DFT results

*WO₂F₂ → *WO₂F + *F on t-WSi₂(112) (tetragonal phase, Si-terminated)
functional: rev-vdW-DF2
remark: this method puts whole depositions too far uphill
ΔE_rxn (species adsorbed separately): -0.84 eV

amorphous In-Zn mixed oxide with a molar In-to-Zn ratio of 1:1, O atom (bonded to 3 In and 1 Zn at 1.90 to 2.58 Å), quenched sample no. 3, free of defects
functional: LAK on r2SCAN geometries
remark: such values missed their lab check; a learned potential made the glass; the sign means little, as η is near 1
¹⁷O C_Q: 2.58 MHz

gas-phase dissociative ionization e⁻ + InCpMe → InCp + CH3⁺ + 2 e⁻
functional: B2GP-PLYP-D3(BJ)//ωB97X-D3(BJ)
remark: not checked against measurements
thermochemical reaction threshold ΔE(0 K): 9.86 eV

hydrogenated a-Si containing 10 atomic percent hydrogen (represented by H₁₂Si₁₀₈), one H2 molecule, in one cell's bottleneck window, ringed by 7 Si atoms, centered 1.97 Å from the nearest glass atom before guest insertion, minimum H–Si separation 1.94 Å
functional: PBE0-D3(BJ) on r2SCAN+rVV10 geometries
remark: not checked against measurements; a learned potential made the glass; for the intact gas, which may also react with the glass
permeation energy barrier ΔE_perm (top of the easiest pathway through the glass, with the free gas as zero): 1.41 eV
migration barrier from the lowest-energy site to the highest saddle point on the most favorable path through the glass: 1.54 eV

H-precovered AlN(0001), reaction site excepted, reaction Ga(CH3)3(g) + NH2* → NH(Ga(CH3)2)* + CH4(g) (exchange with a surface group; the two bonds swap partners) at a surface Al atom, H coverage of 3/4 monolayer, adjacent Al-H group, surface supercell of 1.00 nm²
functional: HSE06-D3(BJ)//r2SCAN+rVV10
remark: not checked against measurements; a lower path may exist; the surface rearranged as it relaxed
surface reaction barrier from the adsorbed reactant, E_act: 1.49 eV
transition state energy with respect to the isolated reactants: 0.83 eV
reverse reaction barrier relative to the adsorbed product state: 2.84 eV
overall barrier height, largest energy difference between any state and a later, higher one, counting desorption: 1.49 eV

clean Mo(110), isopropoxodimethylaluminium adsorbed, 1.12 nm² periodic slab model
functional: rev-vdW-DF2//r2SCAN+rVV10
remark: this method missed its lab check on desorption
energy of molecular adsorption, with negative values meaning bound: -2.50 eV

amorphous In-Zn mixed oxide with a molar In-to-Zn ratio of 2:1, In atom (bonded to 6 O; 2.26 Å from the defect) at an O vacancy (charge +2; the missing O was bonded to 3 In and 1 Zn; nearest metals Zn at 1.9 Å, In at 2.3 Å, In at 2.6 Å, In at 2.7 Å and In at 3.2 Å)
functional: DFT (r2SCAN)
remark: not checked against measurements; a learned potential made the glass; without the cell's charged background, about 0.2 eV higher per unit of positive charge; with the core hole its sign may differ
In 1s BE shift (initial state only) vs. mean In BE of the defect-free film: 0.05 eV
initial-state In 1s core-level binding energy shift relative to the same atom in the defect-free structure: 0.22 eV

Si at the Ru(0001)/bcc Ta(110) coincidence interface, A = 0.76 nm² per solute, coincidence lattice of 6:5 surface meshes, azimuthal rotation 19.5°, Ta strained by 0.2% and -1.8%
functional: RPBE
remark: the same calculation in r2SCAN missed its lab check; an idealized interface, with no sites tried inside the Ta; the conductor would break within itself first
Rice-Wang change in work of separation per solute atom, solute on the Ta fracture surface (negative if embrittling): 0.19 eV

reaction WHCl₃(g) + e⁻ → WHCl₂⁺(g) + Cl⁻(g) + e⁻
functional: r2SCAN-D4//ωB97X-D3(BJ)
remark: not checked against measurements
thermochemical reaction threshold ΔE(0 K): 8.87 eV

orthorhombic Ta₃N₅, C on the N site, Wyckoff 4c, coordination shell 4 × Ta, avg. distance 2.14 Å, μ − μ(element) = 0 eV for C and -1.02 eV for N
functional: r2SCAN with HSE06 band edges
remark: not checked against measurements
ΔE_f(q = +4) with the Fermi energy at the VBM: -2.29 eV

gaseous GeF(NH2)3, name: triaminofluorogermane
functional: binary-encounter-Bethe (BEB) theory on Hartree-Fock orbitals with an ωB97M-V threshold
remark: not checked against measurements
maximum total electron-impact ionization cross section: 11.4 Å²
energy of the electron-impact ionisation cross-section maximum: 84 eV

Ir(111) with one fcc-bound O atom per four top-layer Ir atoms (2×2 periodicity), S atom (in F2S; bonded to 2 F, and to O and Ir of the surface) of reacted SF4 (split into F2OS (with O from the slab, on Ir) and 2 × F (on Ir)), adsorbed at a surface density of 0.98 × 10¹⁴ per cm²
functional: r2SCAN ΔSCF on r2SCAN+rVV10 geometries
remark: not checked against measurements; other products may be lower
XPS chemical shift of S 2p3/2 vs. S bonded to 4 F in SF₄(g) (adsorbate-free surface work function added): -4.17 eV
sulfur 2p3/2 chemical shift (initial-state part, relative to sulfur bonded to 4 F in SF₄ vapour, after adding the work function of the surface without adsorbates): -0.41 eV
relaxation contribution to the S 2p3/2 chemical shift relative to S bonded to 4 F in the free SF₄ molecule, after addition of the adsorbate-free substrate's work function: -3.76 eV

gas-phase reaction SiH₂Cl₂ + (CH₃)₂NNH₂ → SiH₂ClNHN(CH₃)₂ + HCl
functional: PW6B95-D3(BJ)//ωB97X-D3(BJ)
enthalpy change from reactants to products at 298 K: 23.9 kJ mol⁻¹

SiOₓ (amorphous, x = 1.75, cell formula Si₄₀O₇₀), reaction Si-Si + HF → Si-F + H-Si of one molecule with one Si-Si bond, representative site, bond length 2.32 Å, first shell of attacked Si: 3 O + 1 Si, first shell of leaving Si: 2 O + 2 Si at 106°, 106°, 117° to the bond
functional: r2SCAN+rVV10
remark: this method missed its lab check on reaction energies; the glass is a bond-switching model
G(products) − G(reactants) at 25 °C with each gas at 1 bar: -0.25 eV
G(products) − G(reactants) at 400 °C with each gas at 1 bar: 0.35 eV
G(products) − G(reactants) at 900 °C with each gas at 1 bar: 1.13 eV

hydroxylated α-Al₂O₃(0001) with a bridging OH density of 15.3 nm⁻², band of the bend of OH bonded to two Al (the higher in wavenumber of 2 such; 4 modes per cell) at the reacting site before the step O-H* + Hf(OMe)4 → O-Hf(OMe)3* + MeOH, slab model with a cell area of 1.4 nm²
functional: rev-vdW-DF2
remark: not checked against measurements
IR band intensity per simulation cell (electric field along the surface normal): 30 km/mol

one additional Zn atom in an amorphous SiOₓ network with x = 1.5, E_F at midgap
functional: PBEsol on r2SCAN geometries
remark: not checked against measurements; the glass is a bond-switching model; no lower charge was tried
energetically favoured charge state: 0.00 e

GaAs (space group F-43m) doped with 6.9×10²⁰ cm⁻³ Se occupying 3.12% of the As sublattice, non-SOC calculation, ordered array of neutral impurities, host at its undoped r2SCAN lattice constants
functional: LAK on r2SCAN geometries
remark: not checked against measurements
doping-induced shift of the lowest level of the split conduction band edge: -0.127 eV
spectral weight of the lowest level of the split conduction band edge: 84 %
ΔE of the second-lowest split CBM level (doped minus undoped): 0.123 eV
unfolded spectral weight of the second-lowest component of the split conduction band minimum: 15 %

amorphous In-Zn mixed oxide with a molar In-to-Zn ratio of 1:5, Zn atom (bonded to 4 O at 1.92 to 2.12 Å) (the lower in coupling of 2 such), quenched sample no. 1, free of defects
functional: r2SCAN with semicore states
remark: such values missed their lab check; a learned potential made the glass; the sign means little, as η is near 1
⁶⁷Zn NQCC (C_Q): -19.9 MHz

amorphous InGaZnO₄ with a low mass density of 5.24 g cm⁻³, O atom (bonded to 2 Ga and 1 Zn at 1.82 to 1.97 Å), quenched sample no. 8, free of defects
functional: HSE06 on r2SCAN geometries
remark: such values missed their lab check; a learned potential made the glass
¹⁷O C_Q: 4.82 MHz

organosilicate glass (SiCOH) with 25% of its bridges as Si-CH₂-Si (Si₃₂C₁₆O₄₈H₃₂ model), reaction Si-C + H2O → Si-OH + H-C of one molecule with one Si-C bond, one typical bond, r = 1.86 Å, θ(Si–C–X) = 106°/109°/117°, nearest neighbors of attacked Si: 3 O and 1 C, of leaving C: 2 H and 2 Si
functional: r2SCAN+rVV10
remark: the glass is a bond-switching model
zero-point energy correction to the pre-reaction complex energy (relative to the free gas and the empty glass): 0.09 eV
transition-state ΔZPE with respect to the free molecule and the bare glass: -0.03 eV
ZPE correction to ΔE_rxn (relative to the separated gas molecule and glass): 0.12 eV

ferroelectric orthorhombic HfO₂, Ag on the Hf site
functional: DD-RSH-CAM
zero-phonon energy for electron capture at a centre of charge -2: 3.62 eV
relaxation energy for electron capture in charge state -2: 1.20 eV
mean phonon energy of the q → q − 1 electron-capture transition with q = -2: 69 meV
lower limit of the Huang-Rhys parameter for electron capture at q = -2: 17.5
classical barrier for nonradiative electron capture in the -2 charge state: 1.22 eV
vertical emission energy for radiative electron capture by the -2 state: 2.42 eV

N replacing O in the W(110) / a-SiO₂ / W(110) stack with 1.8 O atoms per nm² in excess, d = 1.3 Å from the electrode's outermost plane, interface 1, 1 Si + 2 W coordination, 8.8×10¹³ cm^-2
functional: LAK
remark: one site in one model; unstable Bader basins
Bader electrons gained by the electrode from the defect: -0.42
net atomic charge of N from Bader analysis: -1.90 e

isolated neutral H–Ir diatomic system, most stable electronic state found
functional: scalar-relativistic r2SCAN
E(next) − E(lowest) for the electron configurations found at R = 0.3 Å: 0.75 eV
E(next) − E(lowest) for the electron configurations found at R = 0.35 Å: 0.20 eV
E(next) − E(lowest) for the electron configurations found at R = 0.4 Å: 0.43 eV
E(next) − E(lowest) for the electron configurations found at R = 0.45 Å: 0.25 eV
E(next) − E(lowest) for the electron configurations found at R = 0.5 Å: 0.11 eV
E(next) − E(lowest) for the electron configurations found at R = 0.6 Å: 0.05 eV

MoI₄/MoSi₂(110) (tetragonal phase, Mo/Si-terminated)
functional: detailed balance with unit sticking on optB88-vdW//rev-vdW-DF2
remark: the same calculation in rev-vdW-DF2 missed its lab check on binding energies
log10 of the thermal desorption rate constant k_des in s⁻¹ at 200 °C: -42.9
log10 of the thermal desorption rate constant k_des in s⁻¹ at 300 °C: -32.2
log10 of the thermal desorption rate constant k_des in s⁻¹ at 400 °C: -24.6

the reaction AlH2I* → AlH2* + I* on Al-terminated θ-CuAl2(001)
functional: harmonic transition-state theory on RPBE//rev-vdW-DF2
log10 k_fwd (s⁻¹) at 200 °C: 11.6
log10 k_fwd (s⁻¹) at 300 °C: 11.8
log10 k_fwd (s⁻¹) at 400 °C: 12.0
base-10 logarithm of the per-site reverse rate constant in s⁻¹ at 300 °C and unit coverages: 11.4
log10 of the probability of reaction per surface impingement from the gas at 300 °C: 0.0

gaseous SnH(NH2), name: amidohydridotin
functional: CCSD(T)//ωB97X-D3(BJ)
remark: not checked against measurements
first vertical ionization energy: 8.83 eV
adiabatic IP: 8.56 eV
vertical electron affinity EA_v: 0.29 eV
AEA: 0.51 eV
VDE of the anion: 0.68 eV

co-substituted antipolar Pbca-ZrO₂ with La at a cation fraction of 3.12% and F at an anion fraction of 1.56%, zero external stress, random alloy modelled by one Zr₃₁LaO₆₃F SQS
functional: r2SCAN+rVV10
remark: not checked against measurements
relative energy with respect to the ferroelectric Pca2_1 phase: -13.0 meV per formula unit

Cu/TaN/Cu via interface, fcc Cu(111) on both sides, with 7 atomic planes of N-terminated rock-salt TaN(111), bottom layer first, near-coincidence cell with 13, 9 and 13 surface unit cells, strain no more than 1.5%, twist angles between neighbouring crystals' close-packed directions θ_1 = 14°, θ_2 = 14°, parallel lead orientations (no twin)
functional: DFT (PBEsol)
remark: the same calculation in r2SCAN missed its lab check; an idealized interface; a layer is distorted or partly rebuilt
W_a of the upper Cu/TaN interface: 1.23 J m-2

the reaction SiCl2I2* → SiCl2I* + I* on Si-terminated TaSi2(10-12)
functional: RPBE//rev-vdW-DF2
remark: the reactant is unbound in this method, so this means little
E_a from the adsorbed reactant: 0.25 eV

benzaldehyde adsorbed on β-Si3N4(0001) with 6.0 F and 6.0 NH per nm², non-dissociative adsorption, θ = 0.67 nm⁻²
functional: r2SCAN+rVV10
smallest H-acceptor separation among surface-donated N-H···O hydrogen bonds: 2.11 Å
largest adsorption-induced change in C-C bond length: -0.012 Å

Nb2OsB2 in P4/mnc, r2SCAN structure
functional: hybrid DFT (HSE06)
ballistic conductance per unit area across the (001) plane: 0.375 ×10¹⁵ S/m²
ballistic conductance per unit area across the (100) plane: 0.367 ×10¹⁵ S/m²
ballistic conductance per unit area across the (110) plane: 0.365 ×10¹⁵ S/m²
ballistic conductance per unit area across the (101) plane: 0.385 ×10¹⁵ S/m²
ballistic conductance per unit area across the (111) plane: 0.380 ×10¹⁵ S/m²

FeB-type TiSi in Pnma
functional: DFT (PBEsol)
lattice constant a: 6.4564 Å
b-axis length: 3.6188 Å
c-axis lattice parameter: 4.9647 Å
experiment: a = 6.55, b = 3.64, c = 4.99 Å (published cell of synthetic TiSi, on the paper's own axes)